rutile tin dioxide by PBEsol → V/N 12.2 Å^3/atom; vs measured: volume = 11.91 Å³/atom (diffraction)
zinc-blende indium phosphide, uniaxially strained by +1.5% along [001] by PBE → V/N 26.6 Å^3/atom; vs measured: unstrained InP (F-43m): volume = 25.27 Å³/atom (diffraction)